With GGA-PBEsol, we obtain for PbS$_{2}$Se$_{2}$Zn$_{3}$ [Cmm2, no. 35] a mean atomic volume of 23.1 Å³/atom.
With GGA-PBEsol, we obtain for BiCl$_{6}$Li$_{2}$Na [R3, no. 146] a mean atomic volume of 23.0 Å³/atom.
Calculations on TaVMoRu [P4mm] with r2SCAN+SOC yield a mean atomic volume of 15.0 Å³/atom.
With r²SCAN, we obtain for BrF$_{3}$PdRb$_{2}$ [Amm2, no. 38] a mean atomic volume of 22.6 Å³/atom.
With GGA-PBEsol, we obtain for Hf$_{2}$SbW [P4/mmm, no. 123] a mean atomic volume of 19.3 Å³/atom.
Calculations on Al$_{3}$As$_{2}$GaP$_{2}$ [Amm2, no. 38] (uniaxial strain ∥ [100]: -1.6%) with r2SCAN+D3(BJ) yield a mean atomic volume of 21.2 Å³/atom.
With optB86b-vdW, we obtain for CdS [P3$_{2}$21, no. 154] (remark: doubtful) a mean atomic volume of 20.3 Å³/atom. When CdS (F-43m) is measured, the volume is 24.81 Å³/atom (diffraction).
Calculations on InSr$_{4}$Zn [P4/mmm, no. 123] (uniaxial strain ∥ [001]: -2.4%) with GGA-PBEsol yield a mean atomic volume of 36.5 Å³/atom.
With HSE, we obtain for wurtzite-kesterite Ag$_{2}$S$_{4}$SnZn ((001) plane strained biaxially by +1.5%) a mean atomic volume of 23.7 Å³/atom.
With r2SCAN+SOC, we obtain for CsCl-type ReTi a mean atomic volume of 15.0 Å³/atom. In the lab, it shows a volume of 15.16 Å³/atom (diffraction).
Calculations on MgLa2HfO6 [R3] with GGA-PBEsol yield a mean atomic volume of 12.9 Å³/atom.
With r²SCAN, we obtain for Ge5SSe2Te2 [R3m] (remark: doubtful: it relaxed to a cell whose proportions differ from the given one's by over 8%) a mean atomic volume of 24.9 Å³/atom.